DFT results

* K3BS3 in R3m: DFT (r2SCAN) volume 29.8 Å³ per atom; vs lab value: K3BS3 (P21/c): volume = 25.76 Å³/atom (diffraction)
* LuRhF8 in Cccm: DFT (r2SCAN) formation energy -2.65 eV per atom